r2SCAN meta-GGA run on RbCaCl₃ [Pnma] finished: magnetic moment per atom = 0.00 μ_B/atom
HSE06 hybrid DFT run on stannite Cu₂MnSnSe₄ [I4̄2m] finished: calculated minimum direct energy gap = 0.98 eV, density = 5.27 g/cm3; vs lab value: density = 5.42 g/cm³ (tetragonal, experimental density); Cu2MnSnSe4 (kesterite, I-4): band gap = 0.88 eV (direct)
r²SCAN+rVV10 run on Zr₅S₉F₂ [Cm] finished: formation energy = -2.10 eV/atom
r2SCAN meta-GGA run on Os₂HfAl [Fm3̄m] finished: volume = 15.4 Å^3/atom
r2SCAN meta-GGA run on La₂PdSi₃ [Fmmm] finished: formation energy = -0.98 eV/atom
the Hubbard-I limit (on PBEsol, with multiplets scaled to measurement) run on NaCl-type ErBi finished: valence of the f ion in the Hubbard-I limit = 3, energy to transfer an electron from the valence band to the f shell (Hubbard-I) = 2.7 eV
r2SCAN meta-GGA run on CsAuHg [P2₁3] finished: density = 7.85 g/cm3, cohesive energy of the solid = 1.82 eV/atom, total DOS at the Fermi energy = 0.452 per eV per atom
r²SCAN+rVV10 run on Ge2SiO6 [Pmc21] finished: shear modulus of elasticity = 46.8 GPa, Young's modulus = 118 GPa
r2SCAN meta-GGA run on Ni(OH)2 [Pmn21] finished: volume = 7.4 Å^3/atom; vs lab value: Ni(OH)2 (P-3m1): volume = 7.80 Å³/atom (293 K, diffraction)
DD-RSH-CAM with spin-orbit coupling run on defect chalcopyrite ZnGa₂S₄ finished: offset of the lowest direct gap above the band gap calculated with DD-RSH-CAM = 0.00 eV
r2SCAN meta-GGA run on double perovskite Ca₂FeMoO₆ finished: magnetic moment per atom = 0.40 μ_B/atom; vs lab value: saturation moment per atom = 0.36 μB (B-site ordered monoclinic double perovskite, ceramic, 5 K, SQUID magnetometry)
r2SCAN meta-GGA run on WNiIr [Imm2], (101) facet, without spin polarization finished: surface formation energy = 3.17 J m⁻²
DFT (PBE) run on CoNi₂P [I4̄] finished: formation energy = -0.42 eV/atom
HSE06 hybrid DFT run on LiRaSeF [P4/nmm] finished: calculated bandgap = 4.21 eV
r2SCAN meta-GGA run on FeSc₂O₄(OH) [R3m] finished: largest atomic magnetic moment = 3.64 μ_B, μ_0M_s = 0.00 T, energy advantage of parallel spin alignment over the best alternative arrangement = -299 meV per magnetic atom
r2SCAN meta-GGA run on VW₄SiB₂ [I4/mcm] finished: formation energy = -0.46 eV/atom
PBE0 run on HfO₂ [Pca2₁] finished: magnetic moment per atom = 0.00 μ_B/atom
optB86b-vdW run on In2ZrI6 [I4/m] finished: calculated bandgap = 1.65 eV
r2SCAN meta-GGA run on LiLuSn [P63mc] finished: density = 7.63 g/cm3, formation energy with respect to competing phases = -64 meV atom⁻¹, cohesive energy of the solid = 3.72 eV/atom, total DOS at the Fermi energy = 0.19 per eV per atom
HSE06 hybrid DFT run on rhombohedral CsPbF₃ finished: calculated minimum direct energy gap = 4.78 eV
r²SCAN+U run on BaTm₂NiO₅ [Immm] finished: formation energy = -3.20 eV/atom
r2SCAN meta-GGA run on CoPd₃Pt₂ [P6̄2m] finished: magnetic moment per atom = 0.70 μ_B/atom
r²SCAN+U run on YMn₂O₄ [P2/m] finished: formation energy = -2.71 eV/atom
r2SCAN meta-GGA run on NaFe(SeO₄)₂ [C2/m] finished: calculated bandgap = 1.77 eV
r²SCAN+U+rVV10 run on K3Cr4F12 [P2/c] finished: volume = 14.2 Å^3/atom
DFT (PBEsol) run on Cs₂NaEuBr₆ [Fm3̄m] finished: PBEsol band gap excluding f states (at the Hubbard-I valence) = 4.1 eV
r2SCAN meta-GGA run on Hf6Rh4Au3Sn7 [R3] finished: density = 10.84 g/cm3, cohesive energy of the solid = 5.26 eV/atom, total DOS at the Fermi energy = 0.51 per eV per atom
r²SCAN+rVV10 run on Ra₂SnCl₆ [P31m] finished: formation energy = -2.38 eV/atom
r²SCAN+rVV10 run on CsNiCl₃ [P6₃/mmc] finished: density = 3.85 g/cm3, formation energy with respect to competing phases = -57 meV atom⁻¹, cohesive energy of the solid = 3.61 eV/atom
r2SCAN meta-GGA run on HfCr₆Be₆ [Immm] finished: density = 6.00 g/cm3, formation energy with respect to competing phases = 174 meV atom⁻¹, cohesive energy of the solid = 3.86 eV/atom, total DOS at the Fermi energy = 0.50 per eV per atom
r2SCAN meta-GGA run on CsLiGe₂ [Fd3̄m] finished: density = 3.78 g/cm3, formation energy with respect to competing phases = 8 meV atom⁻¹, cohesive energy of the solid = 2.82 eV/atom
G0W0 from HSE06 run on CrMoO₄ [Cmmm], start: HSE06 finished: QP energy gap Eg from HSE06-based G0W0 = 1.14 eV, smallest same-spin direct gap from G0W0 on top of HSE06 = 1.35 eV, spin splitting of the conduction band edge (HSE06+G0W0) = 0.84 eV, VBM exchange splitting ΔEex (G₀W₀/HSE06) = 1.58 eV